LiNi3Al4 (space group P4/mmm); DFT (r2SCAN); enthalpy of formation: -0.5 eV/atom
MgBeIn2Te5 (space group P1); DD-r²SCANH with spin-orbit coupling; calculated band gap: 2.1 eV
Pt6HgIn5 (space group P-62m); r²SCAN+rVV10; enthalpy of formation: -0.5 eV/atom
Na3SbS4 (space group I-43m); DFT (r2SCAN); m_h* along the heaviest direction: 1.58 m0; splitting between the top two valence bands at the VBM: 0.00 eV; minimum energy separation to the next conduction band for states near the CBM: 1.84 eV; minimum energy spacing between the highest and second-highest valence bands near the band edge: 0.00 eV
CsK2CuSi4 (space group Ama2); DFT-PBEsol; enthalpy of formation: 0.0 eV/atom
ThAu2 (space group P6/mmm); DFT (r2SCAN); r2SCAN square-wire resistivity ρ (w = 8 nm, T = 300 K): 32.0 μΩ-cm
SrGaAlO4 (space group P1); DFT (r2SCAN); magnetic moment: 0.0 μ_B/atom
zinc-blende CdS (space group F-43m); HSE06+D3; enthalpy of formation: -0.7 eV/atom; vs observed: formation enthalpy -148 kJ/mol (give or take 0.022, at 298 K, by oxide melt solution calorimetry)
Al(N3)Cl2 (space group C2/m); DFT (r2SCAN); electronic part of the relative permittivity (ε_el): 3.08
Li2PdBe (space group F-43m); DFT (r2SCAN); atomic volume: 12 Å³ per atom
Zr2InC MAX phase; DFT-PBEsol; magnetic moment: 0.0 μ_B/atom
Ba2Rh5B4 (space group Fmmm); DFT (r2SCAN); enthalpy of formation: -0.5 eV/atom